{"compound": "HfVO4", "space_group": "P-4m2", "method": "PET-OMat-S (machine-learned potential)", "cell volume per atom [Å³ per atom]": 10.5}
{"compound": "PdNiGeSi", "space_group": "Pm", "method": "RPBE", "calculated band-gap energy [eV]": 0.00}
{"compound": "cobaltous iodide (CoI2)", "space_group": "P-3m1", "system": "under 1 GPa", "method": "rev-vdW-DF2", "cell volume per atom [Å³ per atom]": 25.8}
{"compound": "ordered Sc0.8Ga0.2N", "space_group": "C2/m", "method": "PET-MAD-S 1.6 (machine-learned potential)", "cell volume per atom [Å³ per atom]": 10.9}
{"compound": "ordered Sn0.5Ge0.5Se", "system": "two-dimensional (2D) nanosheet", "method": "revTPSS", "effective mass of electrons [mₑ]": 0.18}
{"compound": "Zn6GaAl3O12", "space_group": "Cm", "system": "+1% uniaxial strain along [001]", "method": "PBE", "calculated lowest direct band-gap energy E_dir [eV]": 1.457}
{"compound": "ordered In0.75Ga0.25Se0.75S0.25", "system": "two-dimensional (2D) nanosheet", "method": "PBE", "remark": "doubtful", "hole eff. mass (directional harmonic avg.) [mₑ]": 6.342}
{"compound": "CrSbO4", "space_group": "Cmcm", "method": "PET-OMat-S+D3(BJ) (machine-learned potential)", "remark": "not the ground state", "compression modulus [GPa]": 84}
{"compound": "NiPd", "space_group": "R-3m", "method": "PBE", "calculated density [g/cc]": 10.28, "average nearest-neighbor distance [Å]": 2.629, "a-axis lattice constant [Å]": 2.697, "c-axis lattice parameter [Å]": 12.71, "⟨d_NN⟩ (Ni site, 12-fold coordination) [Å]": 2.663}
{"compound": "L11 PtCu", "space_group": "R-3m", "system": "-1% biaxial strain in the (0001) plane", "method": "PBE", "strain perpendicular to the (0001) plane [%]": 0.803}
{"compound": "Fe2Co4CdSi", "space_group": "R-3m", "method": "PBEsol", "remark": "doubtful", "electronic density of states near the Fermi level (within about 0.2 eV) [states/eV per atom]": 0.358, "spin polarization around the Fermi energy [%]": 27.04}
{"compound": "ordered Sc1.5Ga0.5YN3", "space_group": "R3", "method": "PBE", "compression modulus [GPa]": 131}
{"compound": "diniobium pentoxide (Nb2O5)", "space_group": "P2/m", "method": "MACE-MPA-0 (machine-learned potential)", "remark": "doubtful", "cell volume per atom [Å³ per atom]": 14.5, "observed": "Nb2O5 (C2/c): volume 11.91 Å³/atom (diffraction)"}
{"compound": "SrCdBiF", "space_group": "P4/nmm", "method": "SevenNet-l3i5 (machine-learned potential)", "remark": "doubtful: it relaxed to a cell whose proportions differ from the given one's by over 8%; without LO-TO splitting", "highest optical phonon frequency at Γ [cm^-1]": 219}
{"compound": "cubic perovskite magnesium metastannate", "method": "PBE", "compression modulus [GPa]": 155}
{"compound": "Ni3Pd", "space_group": "P-6m2", "method": "PET-OMat-S (machine-learned potential)", "E_f [eV atom⁻¹]": 0.09}
{"compound": "ZnZrH6", "space_group": "R-3m", "system": "under 10 GPa", "method": "PBEsol", "ΔV/V_0 [%]": -7.789}
{"compound": "Mo3Ru5", "space_group": "Pmm2", "method": "PET-OMat-S (machine-learned potential)", "E_f [eV atom⁻¹]": 0.01}
{"compound": "Co3NiCu3Zn", "space_group": "P-6m2", "system": "under 6 GPa", "method": "PBEsol", "electronic density of states near the Fermi level (within about 0.2 eV) [states/eV per atom]": 0.801, "spin polarization around the Fermi energy [%]": -51.99, "maximum spin magnetic moment on a single atom [Bohr magnetons]": 1.500}
{"compound": "ordered Si0.5Ge0.5", "space_group": "Ama2", "system": "shear strain of +4.5% between the [001] and [010] directions", "method": "PBE", "remark": "without LO-TO splitting", "highest optical phonon frequency at Γ [cm^-1]": 465, "observed": "Si0.5Ge0.5 (diamond-type random alloy, Fd-3m): highest zone-centre phonon 490 cm⁻¹ (film, 300 K, Raman scattering)"}
{"compound": "YAl2Si2", "space_group": "P-3m1", "method": "WC", "cell volume per atom [Å³ per atom]": 19.8, "observed": "volume 20.06 Å³/atom (diffraction)"}
{"compound": "SrCaSi", "space_group": "Pnma", "system": "biaxial ε_∥ = +1%, (001) plane", "method": "r2SCAN", "longest Sr–X distance (X = first-shell neighbor) [Å]": 3.835, "strain perpendicular to the (001) plane [%]": -0.800}
{"compound": "A15 Mo3Pt", "space_group": "Pm-3n", "method": "TPSS", "calculated band-gap energy [eV]": 0.00, "observed": "band gap 0 eV (A15, a metal, no gap)"}
{"compound": "KLaSn2O6", "space_group": "P4/mmm", "system": "under 2.5 GPa", "method": "r2SCAN", "cell volume per atom [Å³ per atom]": 13.2}